DFT results

MgScTe2I [I-4m2] by DFT-PBEsol => orientationally averaged effective hole mass (harmonic average) 0.919 m_0
YAlN2 [C2/m, monoclinic] by revTPSS => orientationally averaged effective hole mass (harmonic average) 0.940 m_0
NbVO5 [Cm, monoclinic], +3% equibiaxial strain in (001) by DFT-PBE => orientationally averaged effective hole mass (harmonic average) 2.210 m_0, strain-induced change in total energy 21.30 meV atom⁻¹, mean in-plane stress (negative in compression) 7.778 GPa
ordered OsGe0.25Si0.75 [R3, rhombohedral], -1.5% equibiaxial strain in (11-20) by mBJ (remark: doubtful) => orientationally averaged effective hole mass (harmonic average) 1.125 m_0
Sr2HfSnO6 [I4/m], -2% uniaxial strain along [110] by DFT-PBE (remark: doubtful) => orientationally averaged effective hole mass (harmonic average) 2.019 m_0
HfZr2SiO8 [C2/m, monoclinic], -2% axial strain in the [100] direction by MS2 => orientationally averaged effective hole mass (harmonic average) 2.612 m_0, strain-induced change in total energy 2.209 meV atom⁻¹, uniaxial stress (tension positive) -2.898 GPa
Cs2LiBiBr6 [Fm-3m, cubic], -1% axial strain in the [111] direction by DFT-PBEsol => orientationally averaged effective hole mass (harmonic average) 1.416 m_0, strain-induced change in total energy 0.286 meV atom⁻¹, uniaxial stress (tension positive) -0.250 GPa
SiS2-type BeCl2 by rVV10 => orientationally averaged effective hole mass (harmonic average) 2.748 m_0
W4SSe7 [Pm], +1% biaxial strain in the (001) plane, other dimensions held by GFN1-xTB (tight binding) => orientationally averaged effective hole mass (harmonic average) 0.739 m_0, strain-induced change in total energy 2.391 meV atom⁻¹, mean in-plane stress (negative in compression) 2.015 GPa
SrLa2TiO6 [R32] by BLYP (remark: doubtful) => orientationally averaged effective hole mass (harmonic average) 3.436 m_0
AlN, 2D sheet by DFT-PBE => orientationally averaged effective hole mass (harmonic average) 1.501 m_0
MgZnSSe [Pmm2], +2% uniaxial strain along [001] by DFT-PBE => orientationally averaged effective hole mass (harmonic average) 0.441 m_0, strain-induced change in total energy 1.115 meV atom⁻¹, uniaxial stress (tension positive) 0.845 GPa
ZrPtS4 [P2/m, monoclinic], +1.5% axial strain in the [010] direction by PBE+D3(BJ) => orientationally averaged effective hole mass (harmonic average) 0.500 m_0, strain-induced change in total energy 1.910 meV atom⁻¹, uniaxial stress (tension positive) 2.176 GPa
Ba2TiSnO6 [P4/mmm], -1.2% uniaxial strain along [001] by LDA+U (remark: doubtful) => orientationally averaged effective hole mass (harmonic average) 1.138 m_0
PbF2 [P212121], +4.5% shear strain between [100] and [010] by DFT-PBEsol (remark: doubtful) => orientationally averaged effective hole mass (harmonic average) 2.894 m_0
WMo2S4Se2 [P3m1, trigonal] by SCAN => orientationally averaged effective hole mass (harmonic average) 0.931 m_0
CaPbSn2O6 [P4/mmm, tetragonal] by DFT-PBEsol (remark: doubtful) => orientationally averaged effective hole mass (harmonic average) 1.716 m_0
CsCl-type CsAu, +2.4% axial strain in the [001] direction by DFT-PBE => orientationally averaged effective hole mass (harmonic average) 0.238 m_0, strain-induced change in total energy 1.194 meV atom⁻¹, uniaxial stress (tension positive) 0.385 GPa
CsKSnCl6 [F-43m, cubic], -1.6% axial strain in the [001] direction by WC (remark: doubtful) => orientationally averaged effective hole mass (harmonic average) 1.841 m_0
Rb2CaH4 [I4/mmm, tetragonal] by WC => orientationally averaged effective hole mass (harmonic average) 1.357 m_0
Cd3ZnTe4 [Pm] by DFT (LDA) => orientationally averaged effective hole mass (harmonic average) 0.141 m_0
Sr2SnZrS2O4 [I4/m, tetragonal] by DFT (r2SCAN) (remark: doubtful) => orientationally averaged effective hole mass (harmonic average) 1.408 m_0
Zn3InGaO6 [R3m, rhombohedral], +1.2% equibiaxial strain in (0001) by DFT-PBEsol (remark: doubtful: the differences between the cells may be largely numerical noise or rounding) => orientationally averaged effective hole mass (harmonic average) 0.913 m_0
CdSnGe2O7 [C2, monoclinic] by LAK => orientationally averaged effective hole mass (harmonic average) 2.394 m_0
PbAl2HfO6 [P4/mmm] by rev-vdW-DF2 (remark: doubtful) => orientationally averaged effective hole mass (harmonic average) 0.453 m_0
Sc2AlN3 [Immm, orthorhombic], +1% (001) biaxial strain, out-of-plane dimension fixed by MS2 => orientationally averaged effective hole mass (harmonic average) 0.415 m_0, strain-induced change in total energy 3.357 meV atom⁻¹, mean in-plane stress (negative in compression) 5.390 GPa
Cu2O [Pn-3m] by DFT (LDA) => orientationally averaged effective hole mass (harmonic average) 0.307 m_0, G_Hill 4.58 GPa, Hill Young's modulus EH 13.59 GPa, elastic modulus C11 156.4 GPa, elastic modulus C12 141.6 GPa; vs experiment: hole mass = 0.58 m_e (cuprite), shear modulus = 10.3 GPa (Cu2O type, 293 K, Hill average from single-crystal elastic constants, ultrasonic pulse), Young's modulus = 30.12 GPa (cuprite), C11 = 126.1 GPa (cuprite, 293 K), C12 = 105 GPa
SnTeSeO8 [P3m1] by DFT-PBE (remark: doubtful) => orientationally averaged effective hole mass (harmonic average) 4.898 m_0
Al3PAs2 [Imm2, orthorhombic] by PBEsol+SOC => orientationally averaged effective hole mass (harmonic average) 0.269 m_0
Ca2AlTaO6 [P4/mmm] by DFT-PBE (remark: doubtful) => orientationally averaged effective hole mass (harmonic average) 1.226 m_0
ordered Si2.5Ge0.5N4 [Pm, monoclinic], +1% equibiaxial strain in (001) by PBE+D3 => orientationally averaged effective hole mass (harmonic average) 1.035 m_0
Cd4PTe2Br [Pmm2], +1.6% uniaxial strain along [100] by GLLB-SC => orientationally averaged effective hole mass (harmonic average) 0.380 m_0